DFT results

Compound; Space group; Case; Method; Remark; Result; lab value
Cd5S2SeTe2; R3m, rhombohedral; -; Stillinger-Weber (force field); -; volume 28.8 Å³ per atom; -
spinel zinc gallate; -; -; DFT-LDA; -; theoretical band gap 2.59 eV; -
orthorhombic sodium tantalate; Pnma, orthorhombic; -2% strain applied along the [001] axis; DFT (PBE); without LO-TO splitting; highest zone-center phonon frequency 919 cm⁻¹; -
Co2Ag2In3Al3; Pm, monoclinic; -4.5% (001) biaxial strain, out-of-plane dimension fixed; vdW-DF-C09; -; mean in-plane stress, positive in tension -13.79 GPa; -
Co4HfZrSi4; C2/m, monoclinic; -1% strain applied along the [100] axis; SevenNet-0 (machine-learned potential); -; "energy relative to the unstrained cell 0.663 meV/atom; uniaxial stress, positive in tension -1.578 GPa"; -
Co3Cu; Pmmm, orthorhombic; -; MACE-MPA-0 (machine-learned potential); -; "shear modulus (Hill average) 89.01 GPa; Young's modulus (Hill average) 229.5 GPa; Poisson's ratio (Hill average) 0.289; longitudinal speed of sound in a polycrystal 5.808 km/s; transverse speed of sound in a polycrystal 3.163 km/s; elastic Debye temperature 469.3 K"; -
Ta2WN3; P-62m; -; DFT (PBE); without LO-TO splitting; highest zone-center phonon frequency 649 cm⁻¹; -
2H-WS2; P63/mmc; at 0.5 GPa; GFN1-xTB (tight binding); -; volume 16.9 Å³ per atom; WS2 (P63/mmc) at ambient pressure: volume 17.68 Å³/atom (diffraction)
L12 Pt3Sn; -; -; LAK; -; "density of states within about 0.2 eV of the Fermi level 0.278 states/eV per atom; mean Fermi velocity 3.098 10⁵ m/s"; -
BaPbTi2O6; Amm2; -; GW (G0W0@PBE); -; theoretical smallest direct gap 3.612 eV; -
InAlN2; P4/mmm, tetragonal; -; MACE-MPA-0 (machine-learned potential); -; volume 11.0 Å³ per atom; -
SnWO5; I4mm, tetragonal; at p = 9 GPa; DFT (PBE); -; change in volume -8.136 %; -
PbGe2Se3; P-3m1, trigonal; -; DFT (PBEsol); -; volume 23.6 Å³ per atom; -
SnGeO4; Pmn21; +1.5% uniaxial strain along [100]; DFT-LDA; -; "hole mass (harmonic mean over directions) 1.392 m_e; energy relative to the unstrained cell 2.405 meV/atom; uniaxial stress, positive in tension 4.935 GPa"; -
ZrTi3N4; Pm-3m, cubic; -2% strain applied along the [001] axis; DFT (PBEsol); -; "density 6.078 g/cm³; mean distance to the nearest neighbour 2.115 Å; shortest distance from Ti to its first shell of neighbours 2.115 Å; longest distance from Ti to its first shell of neighbours 2.167 Å; mean transverse strain 0.418 %"; -
TiC (titanium carbide); P6_3/mmc, hexagonal; at p = 10 GPa; r2SCAN meta-GGA; -; density of states at the Fermi level 0.135 states/eV per atom; -
rutile-type zinc fluoride; -; -; r2SCAN meta-GGA; -; volume 11.5 Å³ per atom; volume 11.55 Å³/atom (diffraction)
V3ReS6Se2; P3m1, trigonal; lattice fixed to that of Mo3ReS6Se2; PBE+D3(BJ); -; "mean distance to the nearest neighbour 2.381 Å; mean distance from the V site to its 6 nearest neighbours 2.371 Å"; -
Co2FeSi; Fm-3m, cubic; -; RPBE; -; net magnetic moment 1.40 μB per atom; saturation moment per atom 1.48 μB (full Heusler)
KLiNb2Se4; P-3m1, trigonal; -; DFT-LDA; -; hole mass (harmonic mean over directions) 0.598 m_e; -
WReS3Se; -; isolated sheet, +3% in-plane uniaxial strain perpendicular to the shortest lattice vector; DFT-LDA; doubtful; work function 4.80 eV; -
ScTaAl2; Pmn2_1, orthorhombic; -; DFT (PBE); doubtful: it includes the strain energy of another functional's geometry; formation energy -0.18 eV per atom; -
Zr2MoNb2N5; R3m; -; DFT (PBEsol); -; volume 10.8 Å³ per atom; -
NbRu; P4/mmm, tetragonal; at p = 3 GPa; PET-OMat-S (machine-learned potential); -; lowest optical phonon at the zone centre (negative if imaginary) 150.1 cm⁻¹; -